| formula | symmetry | system | experiment | method | remark | result |
|---|---|---|---|---|---|---|
| ScGeTe | P3̄m1 | - | - | r²SCAN | - | net magnetic moment μ 0.00 Bohr magnetons per atom |
| HgGaSi5As3 | P1 | - | - | r2SCAN+rVV10 | - | mean atomic volume 21.9 Å3/atom |
| Ge2Se | Cmmm | temperature: 300 | - | HSE | - | proportion of heat-carrying phonon scattering due to 4-phonon interactions at 300 K (Peierls-Boltzmann equation, HSE06 hybrid functional) 23.7 %; Λ50 at 300 K (phonon BTE, HSE06) 40.0 nm |
| LiGa₆Si | R3̄m | temperature: 900, bands: hse06, carriers: holes, doping: 19 | - | AMSET without the carriers' screening of phonons (r2SCAN's bands fitted to HSE06's, with spin-orbit coupling) | - | fraction of hole scattering due to polar phonons in the pure crystal at 900 K 79 %; 1/τ_POP (holes, pure crystal, 900 K) 33.8 per ps; AMSET electrical conductivity at 900 K for a hole concentration of 10¹⁹ cm⁻³ 127 S/cm; Seebeck coefficient calculated with AMSET at 900 K and a hole concentration of 10¹⁹ cm⁻³ 361 μV/K |
| TaV₃O₆ | R3 | temperature: 300 | - | Boltzmann equation in r2SCAN+U | without scattering by spins | r2SCAN+U direction-averaged lattice thermal conductivity κL at 300 K 14.3 W/m·K; smallest principal value of the lattice thermal conductivity tensor at 300 K from the Boltzmann transport equation with r²SCAN+U 13.82 W/m·K; r2SCAN+U Boltzmann-transport phonon thermal conductivity anisotropy factor (highest/lowest direction) at T = 300 K 1.11 |
| LiZrSe₂ | I4₁/amd | - | - | r²SCAN | - | net magnetic moment μ 0.00 Bohr magnetons per atom |
| wurtzite boron phosphide | P6₃mc | - | BP (F-43m): band gap = 2.2 eV (powder, optical spectroscopy) | an optimally tuned hybrid | - | calculated bandgap 1.83 eV |
| MnFeNi₆ | P4/mmm | - | - | phonons alone in PBEsol, with the spins held in order, at 300 K | - | electron MFP for e-ph scattering ℓe-ph(300 K) 45.0 nm; electron-phonon resistivity ρe-ph at T = 300 K 3.04 μΩ·cm |
| NaCaGaNF | P4/nmm | - | - | r²SCAN | - | enthalpy of formation -1.66 eV atom⁻¹ |
| CdTa2O6 | Pmn21 | - | - | r2SCANh | - | net magnetic moment μ 0.00 Bohr magnetons per atom |
| V₂Mo₂O₁₁ | Imm2 | - | - | HSE | - | calculated bandgap 2.78 eV |
| ordered Mg₀.₁₂₅Zn₀.₈₇₅Te | F4̄3m | (100)-oriented surface | - | r2SCAN+rVV10 | - | specific surface energy 0.54 J/m² |